Task: estimate the r2SCAN+rVV10 shifted to the HSE06 gap result for ZrMgNa2Te4 (space group P2/m).
Answer: refractive index at 589 nm (at 47° from a) 3.06, refractive index at 589 nm (along b) 4.16 and refractive index at 589 nm (at 29° from c) 4.36

Q: What does r2SCAN+rVV10 shifted to the HSE06 gap give for CeSrNa2Te4 (space group P2/m)?
A: The refractive index at 589 nm (nearly perpendicular to the ab plane) is 2.82, the refractive index at 589 nm (along b) is 3.19 and the refractive index at 589 nm (at 5° from a) is 3.22.

Q: What does r2SCAN shifted to the HSE06 gap give for AgDySe2 (space group P212121)?
A: The refractive index at 589 nm (along a) is 2.95, the refractive index at 589 nm (along b) is 3.04 and the refractive index at 589 nm (along c) is 3.03.

Task: estimate the r2SCAN shifted to the HSE06 gap result for Rb2NpTa3O12 (space group R-3m).
Answer: refractive index at 589 nm (across c) 2.12 and refractive index at 589 nm (along c) 2.13

Q: What does r2SCAN shifted to the HSE06 gap give for RbTa3O12Te2 (space group Pbcm)?
A: The refractive index at 589 nm (along a) is 2.14, the refractive index at 589 nm (along b) is 2.03 and the refractive index at 589 nm (along c) is 2.13.

Q: What does r2SCAN+rVV10 shifted to the HSE06 gap give for Ba3Si2As4 (space group C2/c)?
A: The refractive index at 589 nm (nearly perpendicular to the bc plane) is 3.53, the refractive index at 589 nm (along b) is 3.78 and the refractive index at 589 nm (at 3° from c) is 4.34.

Q: What does r2SCAN shifted to the HSE06 gap give for ZnGaPS (space group R3m)?
A: The refractive index at 589 nm (across c) is 2.83 and the refractive index at 589 nm (along c) is 2.76.

Task: estimate the r2SCAN+U shifted to the HSE06 gap result for PdNiNaO4 (space group Imma).
Answer: refractive index at 589 nm (along a) 2.85, refractive index at 589 nm (along b) 2.87 and refractive index at 589 nm (along c) 2.61

Task: estimate the r2SCAN shifted to the HSE06 gap with spin–orbit coupling result for PbAl2GeO6 (space group C2/c).
Answer: refractive index at 589 nm (nearly perpendicular to the bc plane) 1.84, refractive index at 589 nm (along b) 1.85 and refractive index at 589 nm (at 9° from c) 1.92

Q: What does r2SCAN+rVV10 shifted to the HSE06 gap give for GaNaK2As2 (space group Ibam)?
A: The refractive index at 589 nm (along a) is 3.18, the refractive index at 589 nm (along b) is 3.22 and the refractive index at 589 nm (along c) is 3.39.

When BN (P63/mmc) is measured, the refractive index is 2.2 (hexagonal, at 500 nm, in the basal plane, 300 K) and the refractive index is 1.5364 (single crystal, at 589 nm, along c, imaging spectroscopic ellipsometry).
Task: estimate the r2SCAN+rVV10 shifted to the HSE06 gap result for boron nitride (space group P63/mmc).
Answer: refractive index at 589 nm (across c) 2.05 and refractive index at 589 nm (along c) 1.62

Q: What does r2SCAN shifted to the HSE06 gap give for Zn2TiF8 (space group C2/m)?
A: The refractive index at 589 nm (along c) is 1.58, the refractive index at 589 nm (along a) is 1.62 and the refractive index at 589 nm (along b) is 1.62.